{"formula": "NaMgAs", "sg": "#129", "xc": "r²SCAN+rVV10", "rigidity modulus [GPa]": 23, "Young's modulus [GPa]": 58}
{"formula": "YAuSi", "sg": "#194", "case": "compare: elements", "xc": "DFT (PBEsol)", "PBEsol equilibrium volume [Å3/atom]": 19.90, "formation energy calculated with the PBEsol functional [eV atom⁻¹]": -0.905, "experimental value": "YAuSi (P63mc): volume = 20.03 Å³/atom (diffraction)"}